DFT results

Zr₂PdCu (space group P4/mmm), +2% [110] uniaxial strain, lateral dimensions fixed by GGA-PBEsol -> calculated band-gap energy 0.00 eV
Cd₃Zn₂Te₅ (space group Cm) by DSH -> calculated band-gap energy 1.90 eV; vs experiment: Zn0.40Cd0.60Te (alloy, F-43m): band gap = 1.84 eV (film, 4.5 K, exciton photoluminescence plus binding energy)